| Formula | Symmetry | System | lab value | Theory | Remark | Result |
|---|---|---|---|---|---|---|
| rock-salt gallium telluride | Fm-3m | - | GaTe (C2/m): volume = 29.94 Å³/atom (diffraction) | rSCAN | - | mean atomic volume 25.0 Å3/atom |
| ZnInGeAs3 | Cm | -3% biaxial strain in the (001) plane | - | MACE-MPA-0 (machine-learned potential) | - | energy relative to the unstrained structure 11.11 meV/atom; half-trace of the in-plane stress tensor (compression negative) -2.378 GPa |
| Ac2SeH4 | R-3m | - | - | DFT (r2SCAN) | - | elastic stiffness coefficient c13 27.87 GPa; elastic stiffness coefficient c33 120.6 GPa; elastic stiffness coefficient c44 29.50 GPa; Poisson's ratio from the Hill-averaged bulk and shear moduli 0.242; polycrystalline longitudinal elastic wave velocity v_l 4.012 km s⁻¹; polycrystalline shear wave velocity 2.340 km s⁻¹ |
| monoclinic SbIn3S4Te2 | Cm | - | - | PET-MAD-S 1.6 (machine-learned potential) | without LO-TO splitting | highest phonon wavenumber at q = 0 (without LO–TO splitting) 347 cm-1 |
| monoclinic NaGaCl3Br | Cm | Cm-type order, 50% pairs of dissimilar atoms | - | DD-RSH-CAM | doubtful: a label or description may not fit the structure that was computed | calculated band gap 7.30 eV |
| trigonal Ba3Nb2HfO9 | P-3m1 | - | - | DFT (r2SCAN) | - | electronic density of states near the Fermi level (within about 0.4 eV) 0.246 states/eV per atom |
| tetragonal Hf2RuGe2 | P4/mbm | - | - | HSE12 | - | electronic density of states near the Fermi level (within about 0.2 eV) 0.209 states/eV per atom |
| cubic Cs2TaBr6 | Fm-3m | - | - | SCAN | doubtful: it includes the strain energy of another functional's geometry | ΔH_f -1.63 eV per atom |
| Hf10Al6N | P-31m | - | - | DFT (PBEsol) | - | electronic density of states near the Fermi level (within about 0.4 eV) 0.790 states/eV per atom |
| tetragonal MnCd2 | P4/mmm | - | - | DFT (PBEsol) | not the ground state | net magnetization 1.14 μ_B/atom |
| tetragonal CsMnSb | P4/nmm | - | - | DFT (PBEsol) | - | mean atomic volume 31.6 Å3/atom |
| monoclinic Sc4As2Se3 | C2/m | +1.5% [010] uniaxial strain | - | hybrid DFT (HSE06) | - | mean atomic volume 23.4 Å3/atom |
| trigonal VSnS2Se2 | P-3m1 | using the NbSnS2Se2 cell parameters | - | rev-vdW-DF2 | - | electronic density of states near the Fermi level (within about 0.2 eV) 0.300 states/eV per atom; spin polarization near the Fermi level 78.50 %; maximum atom-resolved spin moment 1.173 Bohr magnetons |
| Ba6SnO8 | Fm-3m | -1.5% biaxial strain in the (001) plane | - | rigid-ion Morse (force field) | - | mean atomic volume 20.4 Å3/atom |
| cubic Fe3NiN4 | P-43m | - | - | DFT (r2SCAN) | - | reflectivity at 589 nm 66.43 %; optical extinction coefficient at a wavelength of 589 nm 4.277; index of refraction n for 193 nm light 1.159 |
| rhombohedral UAu2Sn | R-3m | +0.75% [1-100] uniaxial strain | - | DFT (r2SCAN) | - | calculated band gap 0.00 eV |